Computed values

| Crystal | Space group | Method | Volume [Å³/atom] | experiment |
|---|---|---|---|---|
| Cs2Si2O3Se2 | P-43m | HSE | 31.5 | - |
| Cs2SnTe3 | P21/c | r2SCAN+rVV10 | 46.3 | - |
| Li2Hf3N4 | R-3m | r²SCAN | 10.6 | - |
| Gd2O3 | R-3c | r²SCAN | 15.3 | Gd2O3 (Ia-3): volume 15.70 Å³/atom (diffraction) |
| SnBi3Sb6 | R3m | r2SCAN+rVV10 | 32.0 | - |
| Na4MgWO6 | C2 | r²SCAN | 11.2 | - |
| NaBa2CaHf3TaO12 | P1 | r²SCAN | 13.6 | - |
| grossular garnet Ca3Al2Si3O12 | - | r²SCAN | 10.4 | volume 10.39 Å³/atom (298 K, diffraction) |
| ReAlGe | P4/nmm | r²SCAN | 14.3 | - |
| RbAl3SiSb2 | Ama2 | HSE | 29.5 | - |
| ordered Ge0.5Si0.5 | Pnma | r2SCAN+rVV10 | 21.2 | - |
| ScZr2B4C | P63/mmc | r²SCAN | 10.9 | - |
| IrPS | P213 | r²SCAN | 15.2 | - |
| PbSc2O2 | I4/mmm | r²SCAN | 17.5 | - |
| Na2CuOsO6 | I4/m | r2SCAN+U | 11.2 | - |
| ZrTiRu4Sn2 | P4/mmm | r2SCAN+rVV10 | 15.8 | - |
| antifluorite Rh2As | - | r²SCAN | 15.4 | - |
| ZnNiSe2 | Pmm2 | r²SCAN | 21.6 | - |
| Y2Cu3Zn12Si2 | R-3m | r²SCAN | 14.9 | - |
| Be3Al2GeSe4 | C2 | r2SCAN+rVV10 | 19.5 | - |
| FeSn2SbO8 | Cmmm | r2SCAN+U | 11.6 | - |
| Si3F10 | P1 | HSE | 19.6 | - |
| CsHf6O2(CN2)3F15 | Cm | r2SCANh | 15.7 | - |
| LaZn2NbN4 | I-42m | r²SCAN | 13.6 | - |